First-principles data

| compound | space group | theory | atomic volume [Å³/atom] | experiment |
|---|---|---|---|---|
| LaNi2P2 | I4/mmm | PBE | 15.5 | volume = 15.47 Å³/atom (diffraction) |